Compound  Space group  Case  Method  Remark  Result  expt.
Ru₂VMg  P4/mmm  -  GGA-PBEsol  -  mean ρ0 × λ over crystal directions 9.898 10⁻¹⁶ Ω m²; resistivity–mean free path product in the basal plane 8.180 10⁻¹⁶ Ω m²; (ρλ)_c 17.07 10⁻¹⁶ Ω m²; Voigt-Reuss-Hill Poisson ratio ν_VRH 0.297; longitudinal sound velocity vl (polycrystalline) 5.932 km s⁻¹; transverse elastic wave velocity in the polycrystal 3.189 km s⁻¹  -
Si5C3Ge2  I-4m2  -0.8% biaxial strain in the (001) plane  GGA-PBEsol  -  lowest zone-center optical phonon frequency (negative if imaginary) 64.91 cm-1  -
B₂AsP  Cm  -  r²SCAN  -  crystallographic density Dx 4.188 g/cc; ⟨dNN⟩ 1.988 Å; unit-cell parameter a 12.26 Å; lattice constant b 3.277 Å; c lattice constant 5.678 Å; angle between the a and c axes of the conventional cell 117.5 degrees  -
ZrScMg  P3m1  -  r²SCAN  without LO-TO splitting  highest phonon wavenumber at q = 0 (without LO–TO splitting) 231 cm-1  -
SnIn₂AgAu₂  P-4m2  -  PET-OMat-S (machine-learned potential)  without LO-TO splitting  highest phonon wavenumber at q = 0 (without LO–TO splitting) 140 cm-1  -
GaIn₂Cd₃Sb₃S₃  Cm  -  LC-ωPBE  -  theoretical direct band gap 4.704 eV  -
SnAgAu₂  Pm  fixed Au₂InSn cell  GGA-PBEsol  -  ⟨dNN⟩ 2.779 Å; average Ag-site bond length (7 nearest neighbors) 2.926 Å  -
Rb₄I₃BrF₄  Amm2  -  HISS  -  bulk modulus B 17 GPa  -
BCl  P42/nmc  at 0.5 GPa  PET-OMat-S+D3(BJ) (machine-learned potential)  -  average volume per atom 21 Å³/atom  BCl (P42/nmc) at ambient pressure: volume 22.29 Å³/atom (diffraction)
RhNaSe₂  R-3m  -  HSE  -  average volume per atom 20 Å³/atom  -
PbZrCa₂O₆  R3  -  WC  -  me* 0.73 m_0  -
Ta2AuAl  P4/mmm  -  HSE  -  average volume per atom 17 Å³/atom  -
AlCuW  P3₁12  -  HSE  -  electronic density of states near the Fermi level (within about 0.2 eV) 0.331 states/eV per atom  -
SrSi₂  P4/nmm  -  r2SCAN+D3(BJ)  -  average volume per atom 23 Å³/atom  SrSi2 (P4332): volume 23.26 Å³/atom (diffraction)
BiGa₂SbO₈  Cmmm  -  HSE03  -  theoretical VBM–CBM gap 1.4 eV  -
ZnCu₂Sc₃  P4/mmm  -  HSE  -  electronic density of states near the Fermi level (within about 0.2 eV) 0.505 states/eV per atom; Voigt–Reuss–Hill shear modulus 48.50 GPa; VRH Young's modulus 122.1 GPa; elastic constant C11 137.5 GPa; elastic constant C12 56.43 GPa; elastic constant C13 62.69 GPa  -
ZnBeSi₂Sb₃P  P1  -  SG4  -  theoretical VBM–CBM gap 0.6 eV  -
Ir₃Co₂Ti₃  P-62m  -  CHGNet 0.3.0 (machine-learned potential)  -  average volume per atom 14 Å³/atom  -
Sn₃GeS₂Se₆  P3m1  +1.6% biaxial strain parallel to (0001), zero out-of-plane strain  MACE-MPA-0+D3(BJ) (machine-learned potential)  -  lowest zone-center optical phonon frequency (negative if imaginary) 13.90 cm-1  -
Pd2Ni4ZnCd5  I4/mmm  at 6 GPa  r²SCAN  -  electronic density of states near the Fermi level (within about 0.4 eV) 0.375 states/eV per atom  -
ordered Sc₀.₅Al₀.₅N  P-4m2  biaxially strained by +1% in the (001) plane  PET-OMat-S+D3(BJ) (machine-learned potential)  -  average volume per atom 12 Å³/atom  -
ordered Sr₀.₅Ca₀.₅Te  P4/mmm  -  PBEsol on HSE06 bands+SOC  -  directionally averaged electron mobility at 300 K 65.80 cm² V⁻¹ s⁻¹; basal-plane electron mobility at 300 K 64.75 cm² V⁻¹ s⁻¹; μe,∥c (300 K) 67.89 cm² V⁻¹ s⁻¹; hole mobility at 300 K averaged over x, y and z 50.98 cm² V⁻¹ s⁻¹; basal-plane μp at 300 K 51.58 cm² V⁻¹ s⁻¹; μh,c (300 K) 49.78 cm² V⁻¹ s⁻¹  -
AlCoRuHf  F-43m  fixed HfRuIrAl cell  LAK  doubtful: the cells may be in different spin or electronic states, so their differences needn't come from the stated change  electronic density of states near the Fermi level (within about 0.2 eV) 0.148 states/eV per atom  -
cubic BP  -  under uniaxial strain of -3.6% in the [001] direction, other dimensions fixed  r²SCAN  -  total energy per atom referenced to zero strain 17.84 meV/atom; σ_uniaxial (tensile > 0) -13.61 GPa  -
AgLiO  F-43m  -  HSE  doubtful: it includes the strain energy of another functional's geometry  ΔH_mix relative to Li₂O (Fm-3m) and Ag₂O (Fm-3m) 187.9 meV/atom  -
Cu₂Ta  P6/mmm  -  GGA-PBEsol  -  mean ρ0 × λ over crystal directions 14.42 10⁻¹⁶ Ω m²; resistivity–mean free path product in the basal plane 28.46 10⁻¹⁶ Ω m²; (ρλ)_c 7.256 10⁻¹⁶ Ω m²; Voigt-Reuss-Hill Poisson ratio ν_VRH 0.301; longitudinal sound velocity vl (polycrystalline) 4.959 km s⁻¹; transverse elastic wave velocity in the polycrystal 2.646 km s⁻¹  -
RhTeS₂  C2/m  biaxially strained by +1.6% in the (001) plane  PET-OMat-S (machine-learned potential)  -  total energy per atom referenced to zero strain 4.268 meV/atom; ⟨σ∥⟩ (tension positive) 1.869 GPa  -
ReSnS₄  Cm  -  rVV10  -  lowest zone-center optical phonon frequency (negative if imaginary) 64.38 cm-1  -
ordered W₀.₅Mo₀.₅Pt  P4/mmm  -  r²SCAN  -  formation energy -0.2 eV atom⁻¹  -
Ga₄InAs₂Sb₃  R3m  -  GGA-PBEsol  -  lowest zone-center optical phonon frequency (negative if imaginary) 31.87 cm-1  -
Tl3TeBr  C2/m  -  r2SCAN+rVV10  -  lowest zone-center optical phonon frequency (negative if imaginary) 15.05 cm-1  -
L12 Ni3Mn  Pm-3m  -  LDA  without LO-TO splitting  highest phonon wavenumber at q = 0 (without LO–TO splitting) 309 cm-1  -